[r2SCAN] hexagonal HfZrC2 (11-20) surface (No. 187), 6.7 Å film: surface energy = 3.34 J/m2
[PBE] ZrNi5 (F-43m), neutral Zr vacancy, 24-atom cell, Zr-rich: defect formation energy = 5.55 eV
[PBEsol] ScAl3N4 (P3m1), Pb substituting for Al (site 1 of 3), 1 in 12: calculated widest gap near the Fermi level = 1.686 eV, calculated gap between filled and empty levels = 0.000 eV
[WC] CsCl-type TiRu, neutral Ti vacancy defect (VTi), 32-atom cell: density of states within about 0.4 eV of the Fermi level = 0.388 states/eV per atom
[revPBE] C54-TiSi2 (010) surface, 6.2 Å film (remark: doubtful: it includes the strain energy of another functional's geometry): surface energy = 1.73 J/m2
[PBEsol] tetragonal Mn2PdNi (No. 123): lowest optical phonon at the zone centre (negative if imaginary) = 132.0 cm⁻¹
[RPBE] GaInO3 (R-3) (remark: doubtful: it includes the strain energy of another functional's geometry): energy of formation = -1.48 eV/atom
[HSE06@PBE] PbSnS2 (Amm2), (010) surface, 6.2 Å film: electron affinity = 3.79 eV
[PBEsol] monoclinic Cd6SeS5 (No. 8): mean electron mass = 0.10 m_e
[vdW-DF-C09] monoclinic Pb3SiSn4 (No. 8): density of states within about 0.4 eV of the Fermi level = 0.189 states/eV per atom, energy of mixing from SiSn and PbSn in the Cm structure = 51.04 meV/atom
[PBE] trigonal InGaSb2 (11-20) surface (No. 156), 6.7 Å film: ionization energy = 4.86 eV
[r2SCAN+rVV10] orthorhombic PtPdGeSi (100) surface (No. 31), 7.2 Å film: density of states within about 0.2 eV of the Fermi level = 0.372 states/eV per atom
[HSE06] trigonal Li3FeF6 (No. 162), O-on-F substitution (OF), 5.56% O: calculated gap between filled and empty levels = 3.482 eV, net spin moment of the cell = 14 μB, largest spin moment on one atom = 4.343 μB
[HSE06] monoclinic Na3BiO4 (No. 13), Zr-on-Bi substitution (ZrBi), 1 in 4: calculated widest gap near the Fermi level = 2.361 eV, calculated gap between filled and empty levels = 1.430 eV, net spin moment of the cell = 1 μB, largest spin moment on one atom = 0.427 μB; vs experimental value: undoped Na3BiO4 (monoclinic, P2/c): band gap 2.61 eV (powder)
[PBE+SOC] trigonal WSSe (No. 156), two-dimensional crystal, 1 layer: hole mass (harmonic mean over directions) = 0.364 m_e
[PBEsol] orthorhombic Ta2NbGe4Si2 (001) surface (No. 21), 6.7 Å film: calculated band gap = 0.00 eV